First-principles data

Within r²SCAN, Hg6SSe5 (P3m1) (remark: doubtful) is found to have a G_H of 12.98 GPa, an aggregate Young's modulus Y (VRH) of 35.88 GPa, an elastic stiffness constant C11 of 68.75 GPa, an elastic stiffness constant C12 of 45.67 GPa, an elastic stiffness constant C13 of 36.68 GPa and an elastic stiffness constant C33 of 81.87 GPa.

TiMoN2 (P3m1) was studied in PET-OMat-S (machine-learned potential), where its G_H equals 178.4 GPa, its aggregate Young's modulus Y (VRH) equals 448.1 GPa, its max. Γ phonon freq. (computed cell) equals 600.9 cm⁻¹, its energy relative to the P63/mmc ordering equals 2.432 meV per atom, its Poisson's ratio (Voigt–Reuss–Hill average) equals 0.255 and its polycrystalline longitudinal sound velocity equals 8.706 km/s.

Hg4SSe2Te (P3m1) was studied in PBEsol (remark: doubtful), where its G_H equals 10.23 GPa, its aggregate Young's modulus Y (VRH) equals 28.69 GPa, its elastic stiffness constant C11 equals 61.15 GPa, its elastic stiffness constant C12 equals 48.73 GPa, its elastic stiffness constant C13 equals 35.44 GPa and its elastic stiffness constant C33 equals 81.19 GPa.

VPtSi (F-43m) was studied in MACE-MPA-0 (machine-learned potential), where its G_H equals 41.57 GPa, its aggregate Young's modulus Y (VRH) equals 116.2 GPa, its elastic stiffness constant C11 equals 220.0 GPa, its elastic stiffness constant C12 equals 173.3 GPa, its elastic stiffness constant C44 equals 61.15 GPa and its Poisson's ratio (Voigt–Reuss–Hill average) equals 0.398.

Within optB88-vdW, InGaAlSb3 (P3m1) is found to have a G_H of 23.80 GPa, an aggregate Young's modulus Y (VRH) of 59.95 GPa, an elastic stiffness constant C11 of 75.92 GPa, an elastic stiffness constant C12 of 26.28 GPa, an elastic stiffness constant C13 of 21.32 GPa and an elastic stiffness constant C33 of 84.57 GPa.

HfWTe8 (P422) was studied in MACE-MPA-0 (machine-learned potential), where its G_H equals 23.40 GPa, its aggregate Young's modulus Y (VRH) equals 57.75 GPa, its elastic stiffness constant C11 equals 74.60 GPa, its elastic stiffness constant C12 equals 25.49 GPa, its elastic stiffness constant C13 equals 11.00 GPa and its elastic stiffness constant C33 equals 81.77 GPa.

Within MACE-MPA-0 (machine-learned potential), MgMn3F8 (Immm) is found to have a G_H of 29.96 GPa, an aggregate Young's modulus Y (VRH) of 80.36 GPa, a Poisson's ratio (Voigt–Reuss–Hill average) of 0.341, a polycrystalline longitudinal sound velocity of 5.939 km/s, a v_t (polycrystal) of 2.917 km/s and a Debye temperature from elastic wave velocities of 410.6 K.

Ag2Te (I4/mmm) was studied in r²SCAN, where its G_H equals 2.00 GPa, its aggregate Young's modulus Y (VRH) equals 5.93 GPa, its energy difference ΔE with respect to the P21/c phase equals 43.76 meV per atom, its Poisson's ratio (Voigt–Reuss–Hill average) equals 0.482, its polycrystalline longitudinal sound velocity equals 2.747 km/s and its v_t (polycrystal) equals 0.513 km/s.

Within SevenNet-l3i5+D3(BJ) (machine-learned potential), RbH8InN4 (P4/n) is found to have a G_H of 8.63 GPa, an aggregate Young's modulus Y (VRH) of 21.91 GPa, an elastic stiffness constant C11 of 26.05 GPa, an elastic stiffness constant C12 of 5.47 GPa, an elastic stiffness constant C13 of 13.39 GPa and an elastic stiffness constant C33 of 28.83 GPa.

cuprite copper(I) oxide was studied in PET-OMAD-S (machine-learned potential), where its G_H equals 3.92 GPa, its aggregate Young's modulus Y (VRH) equals 11.63 GPa, its elastic stiffness constant C11 equals 124.9 GPa, its elastic stiffness constant C12 equals 124.3 GPa and its elastic stiffness constant C44 equals 11.72 GPa. As measured, Cu2O (Pn-3m) has a shear modulus of 10.3 GPa (Cu2O type, 293 K, Hill average from single-crystal elastic constants, ultrasonic pulse), a Young's modulus of 30.1 GPa, a C11 of 121 GPa (cuprite, simple cubic, quoted earlier experiment), a C12 of 105 GPa and a C44 of 12.1 GPa (pulse-echo).

Within PET-OMat-S (machine-learned potential), HfZrTaN3 (P3m1) is found to have a G_H of 116.1 GPa, an aggregate Young's modulus Y (VRH) of 304.6 GPa, an elastic stiffness constant C11 of 414.8 GPa, an elastic stiffness constant C12 of 174.1 GPa, an elastic stiffness constant C13 of 220.7 GPa and an elastic stiffness constant C33 of 363.5 GPa.

ZnHgSeTe (Pmm2) was studied in PET-OMat-S (machine-learned potential), where its G_H equals 17.75 GPa, its aggregate Young's modulus Y (VRH) equals 46.72 GPa, its Poisson's ratio (Voigt–Reuss–Hill average) equals 0.316, its polycrystalline longitudinal sound velocity equals 3.176 km/s, its v_t (polycrystal) equals 1.648 km/s and its Debye temperature from elastic wave velocities equals 176.7 K.

cadmoselite (cadmium selenide) was studied in MACE-MPA-0+D3(BJ) (machine-learned potential), where its G_H equals 11.58 GPa, its aggregate Young's modulus Y (VRH) equals 31.96 GPa, its elastic stiffness constant C11 equals 59.67 GPa, its elastic stiffness constant C12 equals 39.04 GPa, its elastic stiffness constant C13 equals 31.31 GPa and its elastic stiffness constant C33 equals 75.14 GPa. In the lab, CdSe (P63mc) shows a shear modulus of 15.3 GPa, a Young's modulus of 50 GPa, a C11 of 70.46 GPa (hexagonal, single crystal, 298 K), a C12 of 45.2 GPa (hexagonal, single crystal, constant electric field), a C13 of 39.3 GPa (single crystal, 298 K) and a C33 of 83.6 GPa (single crystal, 298 K).

NiCu4Al7 (Pmmm) was studied in MACE-MPA-0 (machine-learned potential), where its G_H equals 50.86 GPa and its aggregate Young's modulus Y (VRH) equals 130.9 GPa.

LiTiCo6C2 (P4/mmm) was studied in MACE-MPA-0 (machine-learned potential), where its G_H equals 76.29 GPa, its aggregate Young's modulus Y (VRH) equals 201.9 GPa, its elastic stiffness constant C11 equals 361.8 GPa, its elastic stiffness constant C12 equals 105.5 GPa, its elastic stiffness constant C13 equals 111.5 GPa and its elastic stiffness constant C33 equals 335.2 GPa.

ω-tantalum metal was studied in PET-OMat-S (machine-learned potential), where its G_H equals 38.05 GPa, its aggregate Young's modulus Y (VRH) equals 106.8 GPa, its elastic stiffness constant C11 equals 296.8 GPa, its elastic stiffness constant C12 equals 168.5 GPa, its elastic stiffness constant C13 equals 68.90 GPa and its elastic stiffness constant C33 equals 472.3 GPa. In the lab, Ta (Im-3m) shows a Young's modulus of 186 GPa (bulk). In the lab, Ta (bcc, Im-3m) shows a shear modulus of 69.2 GPa.